Crystal, Symmetry, System, Theory, Remark, net magnetic moment μ [μB/atom], measured
cubic Al2NiCo, Fm-3m, in the unit cell of NiAgAl2, AM05, -, 0.14, -
NbWCo10, P312, at 3 GPa, DFT-PBEsol, -, 0.71, -
tetragonal FeBa2O5, I4mm, "spin spiral, turn angle 120°", DFT (LDA), -, 0.00, -
monoclinic C4H12CuN2O4, P21/c, pressure: 1 GPa, rVV10, -, 0.04, -
tetragonal CrCs2ClBr5, I4mm, -1.2% isotropic strain within the (001) plane, DFT-HSE06, -, 0.22, -
trigonal PtV2Zr2Se10, P3m1, in the unit cell of Zr2Sn2PtSe10, rev-vdW-DF2, -, 0.15, -
hexagonal Ni5Co, P-62m, -, HLE17, -, 0.78, -
cubic Co2Ni, Fd-3m, -, DFT (LDA), -, 1.30, -
Ca2MnI6, P-31m, at 1 GPa, CAM-B3LYP, -, 0.56, -
rhombohedral VCrF6, R-3, in the unit cell of CrMoF6, DFT-HSE06, -, 0.62, -
monoclinic CdV, P21/m, -, mBEEF, -, 0.19, -
MnRhCoGe, F-43m, "+2% uniaxial strain along [111], other dimensions held", DFT-r2SCAN, -, 1.27, "MnRhCoGe (LiMgPdSn-type (Y-type) cubic Heusler, F-43m): saturation moment per atom = 1.225 μB (5 K, vibrating sample magnetometry up to 50 kOe)"
rhombohedral TlErS2, R-3m, -, PBEsol+SOC, -, 0.68, -
orthorhombic Gd2B3C2, Cmmm, [001] axis strained uniaxially by +1.5%, HSEsol, -, 2.06, -
tetragonal CuAg3Co3Rh, P-4m2, -1.5% isotropic strain within the (110) plane, DFT-r2SCAN, -, 0.83, -
CaMnAsH, P4/nmm, at 15 GPa, DFT-r2SCAN, -, 0.47, -
rhombohedral AuRuF6, R-3m, -, HISS, -, 0.38, -
AgCrP2S6, P2/c, +2.4% uniaxial strain along [001], DFT (LDA), not the ground state, 0.30, -
D019 GaFe3, -, up-up-down spin configuration, TM, -, 0.31, -
triclinic MnCuO2, P-1, +2% axial strain along [100] at fixed cross-section, DFT-HSE06, -, 0.00, -
monoclinic Au6PdCr, C2/m, -, optB88-vdW, -, 0.53, -
trigonal MoWVSe6, P3m1, -, DFT-r2SCAN, -, 0.11, -
monoclinic SnCoPt, C2/m, in the unit cell of PtCoGa, DFT (LDA), -, 0.06, -
HfPdMn, I4mm, -, HISS, -, 0.00, -